First-principles data

| Compound | Space group | Case | Theory | Remark | Result | expt. |
|---|---|---|---|---|---|---|
| Ca2YRuO6 | C2/m | - | HSE06 hybrid DFT | not the ground state | ΔHf -2.6 eV atom⁻¹ | - |
| Ti4AlC2N3 | R3m | - | r2SCAN meta-GGA | - | average DOS within approximately ±0.2 eV of the Fermi level 0.290 states/eV per atom | - |
| NaCu3Te2 | R-3m | - | HSE06 hybrid DFT | doubtful: this method may have relaxed the cell to another structure than the given one | calculated smallest valence-to-conduction band gap at the same k-point 1.053 eV | - |
| LiNaBi2Ti4O12 | Amm2 | - | SevenNet-0 (machine-learned potential) | - | ΔHf -2.5 eV atom⁻¹ | - |
| MoTiSnS6 | P3m1 | - | r2SCAN+rVV10 | - | cell volume per atom 20 Å^3/atom | - |
| Ba3As2S8 | P-3m1 | - | mBJ | - | calculated bandgap 2.2 eV | - |
| 4H-SiC | - | +3.6% [1-100]/[0001] shear strain | GFN1-xTB (tight binding) | doubtful | me* 0.54 m₀ | unstrained SiC (4H, P63mc): electron mass 0.36 m_e (conductivity) |
| TaNbAsP | Cm | - | SevenNet-0 (machine-learned potential) | without LO-TO splitting | maximum zone-center phonon frequency (no LO-TO splitting) 328 cm-1 | - |
| WAu2Ni2 | C2/m | - | PBEsol+DMFT | - | calculated bandgap 0.0 eV | - |
| Li6UO6 | R-3m | +2% uniaxial strain along [1-100] | GGA-PBEsol | - | E(ε) − E(0) 1.427 meV/atom; σ_uniaxial (tensile > 0) 2.055 GPa | - |
| HgMgSeTe | R3m | - | r2SCAN meta-GGA | - | lowest zone-centre optic mode frequency (negative when imaginary) 25.33 cm-1 | - |
| CSe2 | P42/mnm | - | HSE06 hybrid DFT | - | calculated bandgap 2.9 eV | - |
| Cu2HgPbSe2Te2 | C2 | -1% [001] uniaxial strain | r2SCAN meta-GGA | - | longest center-to-vertex distance in the Te coordination polyhedron 2.917 Å; average transverse strain 0.410 % | - |
| Mg6SnSiNF | F-43m | -1.6% uniaxial strain along [111] | revTPSS | - | cell volume per atom 16 Å^3/atom | - |
| Cd4ZnO5 | I4 | - | r2SCAN meta-GGA | - | ΔHf -1.3 eV atom⁻¹ | - |
| Hf2SnSe6 | P-31m | - | HSE12 | - | calculated bandgap 0.8 eV | - |
| SrRuO3 | P63mc | - | PBEsol+DMFT | - | maximum long-time d-shell magnetic moment in the paramagnetic phase 0.748 μ_B; maximum instantaneous local moment of a d shell 1.665 μ_B; quasiparticle mass renormalisation 1.843 | - |
| Mg3Y4Ag | P4/mmm | (110)-plane biaxial strain: -0.5% | r2SCAN meta-GGA | - | strain along the (110) plane normal 0.268 % | - |
| BaSr5Au4Zn4As8 | C2/m | at 2 GPa | r2SCAN meta-GGA | - | cell volume per atom 24 Å^3/atom | - |
| TiAg2Al | Fm-3m | - | r2SCAN meta-GGA | - | average DOS within approximately ±0.2 eV of the Fermi level 0.506 states/eV per atom; average band velocity magnitude at EF 4.347 10⁵ m/s | - |
| URhGa5 | P4/mmm | - | GGA-PBEsol | - | average DOS within approximately ±0.2 eV of the Fermi level 0.657 states/eV per atom | - |
| VPt3 | P63/mmc | spins alternating (0001) planes | GGA-PBEsol | - | cell volume per atom 14 Å^3/atom | VPt3 (Pm-3m): volume 14.49 Å³/atom (diffraction) |
| V3Ni | Pm-3n | -2% [111] uniaxial strain | SG4 | - | average DOS within approximately ±0.2 eV of the Fermi level 1.462 states/eV per atom; E(ε) − E(0) 3.570 meV/atom; σ_uniaxial (tensile > 0) -4.548 GPa | - |
| ordered Fe3Si0.5Ge0.5 | P4/mmm | in the ferromagnetic phase | r2SCAN meta-GGA | - | net magnetic moment μ 1.6 μB per atom | - |